Calculated properties

PBE+D3(BJ) gives the MgCdSe2 (110) surface in I-42d (4.2 Å thick) (remark: doubtful: it includes the strain energy of another functional's geometry) a surface energy γ of 0.5 J m-2.
PBE predicts that a neutral Al monovacancy (V_Al) in ZnCdAl4O8 in F-43m (pure-element reservoirs, 28-atom supercell) has an E_f of 11.0 eV.
PBE predicts that a neutral P monovacancy (V_P) (site 2 of 3) in Nb6AsP5 in C2 (supercell size: 36 atoms) has a theoretical HOMO-LUMO gap of 0.000 eV.
PBE0@PBE gives a 2D sheet of rhombohedral boron nitride (5 layers thick) a theoretical smallest direct gap of 6.254 eV. In experiments on BN (hexagonal (layered), P63/mmc), the smallest direct gap is 6.42 eV (film, 300 K, photocurrent excitation spectroscopy).
AM05 gives Li2PtSb in F-43m an electronic DOS in a window of about ±0.2 eV centered on the Fermi energy of 0.314 states/eV per atom and a mean Fermi velocity ⟨v_F⟩ of 8.103 10⁵ m/s.
PBEsol predicts that the W4Mo (0001) surface in R-3m (4.6 Å thick) has a work function Φ of 4.0 eV.
PBE gives Ge3STe2 in Cm a theoretical largest energy gap near the Fermi level of 0.483 eV and a theoretical HOMO-LUMO gap of 0.483 eV.
r2SCAN gives the Si2CGe (11-20) surface in R3m (10.1 Å thick) a work function Φ of 4.6 eV.
PW91 gives an As dopant on a S site (As_S) (site 2 of 3) in Sn4S7Se in R3m (on 1 of 14 sublattice sites) (remark: doubtful: it includes the strain energy of another functional's geometry) a substitution energy E_sub of 1.8 eV.
r2SCAN gives the (001) surface of rock-salt PbSe in Fm-3m (9.3 Å film) a surface energy γ of 0.3 J m-2.
PBEsol gives the Cd2SeTe (100) surface in P4/nmm (8.3 Å thick) an E_vac − E_VBM of 4.7 eV.
WC gives the zinc-blende indium(III) antimonide (110) surface in F-43m (11.7 Å thick) an E_vac − E_VBM of 4.6 eV. Experimentally, it has an ionisation energy of 4.77 eV (single crystal, (110) face, 300 K, p-type, 5e14 cm-3, photoelectric emission).
PBE gives SnSiGeC in Imm2 a ρ of 5.217 g/cc, a mean nearest-neighbour distance of 2.015 Å, an a-axis lattice constant of 3.151 Å, a b-axis length of 11.83 Å, a c of 7.908 Å and an average nearest-neighbor distance around Ge (CN = 4) of 2.593 Å.
PBE gives an As dopant on a Te site (As_Te) (site 4 of 6) in a sheet of Bi3SbTe6 (on 1 of 12 sublattice sites) an a-axis lattice constant of 4.363 Å, a b-axis length of 7.551 Å, an out-of-plane distance between the outermost atoms of 7.557 Å, a mean distance between the dopant and its 6 nearest neighbours of 3.116 Å and a per-atom area change ΔA/A_0 of -1.307 %.
MACE-MPA-0 (machine-learned potential) gives a neutral O monovacancy (V_O) (next to 2 Re) in ReTcO6 in P4/mmm (pure-element reservoirs, 32-atom supercell) an E_f of 2.8 eV.
PET-OMat-S+D3(BJ) (machine-learned potential) gives a Si dopant on an In site (Si_In) in InGaAlN3 in Imm2 (on 1 of 5 sublattice sites) a substitution energy E_sub of -2.3 eV.
PBE predicts that Zr3Ti3NiAl2 in Amm2 has an electronic DOS in a window of about ±0.4 eV centered on the Fermi energy of 1.092 states/eV per atom.
PBEsol gives Rb2HgO2 in Fmmm a ρ of 5.562 g/cc, a mean nearest-neighbour distance of 2.287 Å and an average nearest-neighbor distance around Rb (CN = 5) of 2.901 Å.
PBE predicts that a neutral As monovacancy (V_As) in zircon-type lutetium arsenate (supercell size: 48 atoms) has a theoretical largest energy gap near the Fermi level of 1.698 eV and a theoretical HOMO-LUMO gap of 0.780 eV.
PBEsol gives the Al2PSb (11-20) surface in P3m1 (6.1 Å thick) a surface energy γ of 0.6 J m-2.
PBEsol gives the W2MoTaN4 (11-20) surface in P3m1 (5.8 Å thick) a theoretical band gap of 0.0 eV.
PBEsol predicts that the Bi2TeSe (11-20) surface in R-3m (9.4 Å thick) has an electronic DOS in a window of about ±0.2 eV centered on the Fermi energy of 0.541 states/eV per atom.
PBEsol predicts that a (100) film of WMoSi4 (about 8 Å thick ({001} on the underlying tetragonal axes), with Al for the outermost Si) has a work function Φ of 3.4 eV.
PBE predicts that the Hf2Zr2CN3 (11-20) surface in R3m (8.1 Å thick) has an electronic DOS in a window of about ±0.2 eV centered on the Fermi energy of 0.414 states/eV per atom.